* Y2NiMnO6 [P-6m2]: r2SCAN (remark: doubtful) density of states within about 0.2 eV of the Fermi level 0.196 states/eV per atom, spin polarisation near the Fermi level -17.59 %
* VMoS4 [P-6m2]: LDA density of states within about 0.2 eV of the Fermi level 0.514 states/eV per atom, largest spin moment on one atom 0.000 μB
* PdNiGeSi [Pm], +0.8% uniaxial strain along [100]: PBEsol density of states within about 0.2 eV of the Fermi level 0.299 states/eV per atom
* ordered TaSi₀.₅Ge₀.₅ [#47]: LDA+SOC density of states within about 0.2 eV of the Fermi level 0.459 states/eV per atom
* Fe₄N [#221]: rSCAN density of states within about 0.2 eV of the Fermi level 0.581 states/eV per atom, spin polarisation near the Fermi level -68.71 %, largest spin moment on one atom 3.043 μB; vs measured: ordered moment = 2.01 μB (γ', for Fe, Fe(II) face-centre site, neutron or hyperfine field)
* CaZrCd₄Sb₄ [#10], under biaxial strain of -1% in the (001) plane: PBE (remark: doubtful) density of states within about 0.2 eV of the Fermi level 0.347 states/eV per atom
* Pt₂Al₃ [#164]: TPSS density of states within about 0.2 eV of the Fermi level 0.175 states/eV per atom
* PtIr₂Al₆ [#47], under biaxial strain of -0.5% in the (001) plane: r2SCAN density of states within about 0.2 eV of the Fermi level 0.358 states/eV per atom
* CsCl-type MgRh: PBE+SOC (remark: doubtful) density of states within about 0.2 eV of the Fermi level 0.642 states/eV per atom
* InCu₃O₂ [#166], (0001) biaxial strain, ε_∥ = +3.6%, ε_⊥ = 0: r2SCAN (remark: doubtful) density of states within about 0.2 eV of the Fermi level 0.021 states/eV per atom
* HfTa₂W₂Cr [#12], keeping the TiTa₂W₂Cr lattice: PBE density of states within about 0.2 eV of the Fermi level 0.452 states/eV per atom
* 1T-TiSe₂ [#164], under biaxial strain of +1% in the (0001) plane: PBE+D3(BJ) density of states within about 0.2 eV of the Fermi level 0.310 states/eV per atom, mean Fermi velocity 3.966 10⁵ m/s, energy relative to the unstrained cell 1.384 meV/atom, mean in-plane stress, positive in tension 1.332 GPa
* Ca₂FeNbO₆ [#123]: LDA density of states within about 0.2 eV of the Fermi level 0.299 states/eV per atom, spin polarisation near the Fermi level -45.79 %, largest spin moment on one atom 2.413 μB
* CrP [#194]: LDA density of states within about 0.2 eV of the Fermi level 0.637 states/eV per atom, mean Fermi velocity 3.454 10⁵ m/s
* HfSnSe₄ [#65]: PBEsol density of states within about 0.2 eV of the Fermi level 0.220 states/eV per atom
* Nb₂WMo₂ [#139], -4.5% uniaxial deformation along [100], cell otherwise fixed: LAK density of states within about 0.2 eV of the Fermi level 0.491 states/eV per atom
* NiAgSn₂Al₂ [#187], keeping the SbAgSn₂Al₂ lattice: PBE (remark: doubtful) density of states within about 0.2 eV of the Fermi level 0.556 states/eV per atom
* BaYMn₂O₅ [#123]: PBEsol (remark: not the ground state) density of states within about 0.2 eV of the Fermi level 0.287 states/eV per atom, spin polarisation near the Fermi level 9.18 %, largest spin moment on one atom 3.548 μB; vs measured: BaYMn2O5 (P4/nmm): ordered moment = 2.91 μB (for Mn, powder neutron diffraction)
* L12 Pt₃Zn [#221], +3% uniaxial deformation along [001], cell otherwise fixed: PBE density of states within about 0.2 eV of the Fermi level 0.943 states/eV per atom, energy relative to the unstrained cell 11.18 meV/atom, uniaxial stress, positive in tension 7.498 GPa
* Ti₂CSn MAX phase, +6.75% shear deformation between [0001] and [11̄00]: r2SCAN density of states within about 0.2 eV of the Fermi level 0.451 states/eV per atom, energy relative to the unstrained cell 20.85 meV/atom, shear stress 6.538 GPa
* CsCl-type YZn: r2SCAN density of states within about 0.2 eV of the Fermi level 0.899 states/eV per atom, mean Fermi velocity 3.883 10⁵ m/s
* FePdB [#46]: PBEsol density of states within about 0.2 eV of the Fermi level 0.674 states/eV per atom, spin polarisation near the Fermi level -43.02 %, largest spin moment on one atom 2.282 μB
* CaCoNiBi₂ [#119]: PBEsol density of states within about 0.2 eV of the Fermi level 0.893 states/eV per atom, spin polarisation near the Fermi level -39.93 %, largest spin moment on one atom 0.768 μB
* Mo₂VN₃ [#174]: PBEsol density of states within about 0.2 eV of the Fermi level 0.827 states/eV per atom
* CaAlMn₂Bi₄ [#25]: LDA (remark: doubtful) density of states within about 0.2 eV of the Fermi level 0.719 states/eV per atom
* BaNbAg₂Sb₄ [#99], keeping the BaZrAg₂Sb₄ lattice: PBEsol density of states within about 0.2 eV of the Fermi level 0.405 states/eV per atom
* Co₅Cu₃ [#42], under biaxial strain of -1.5% in the (010) plane: PBE density of states within about 0.2 eV of the Fermi level 0.923 states/eV per atom, spin polarisation near the Fermi level -65.42 %, largest spin moment on one atom 1.622 μB
* ordered PtGe₀.₅Si₀.₅ [#11], keeping the Ni₂GeSi lattice: PBEsol density of states within about 0.2 eV of the Fermi level 0.200 states/eV per atom
* NiAs-type TiAs, optimized from the NiAs prototype: r2SCAN density of states within about 0.2 eV of the Fermi level 0.760 states/eV per atom, mean Fermi velocity 3.137 10⁵ m/s, shear modulus (Hill average) 74.09 GPa, Young's modulus (Hill average) 185.7 GPa, elastic constant C11 187.6 GPa, elastic constant C12 68.55 GPa
* LuPb₂VO₆ [#123]: AM05 density of states within about 0.2 eV of the Fermi level 0.156 states/eV per atom
* NaCd [#59], +2.4% uniaxial deformation along [100], cell otherwise fixed: r2SCAN density of states within about 0.2 eV of the Fermi level 0.380 states/eV per atom
* rock-salt YSb [Fm-3m], at 3 GPa: PBE density of states within about 0.2 eV of the Fermi level 0.144 states/eV per atom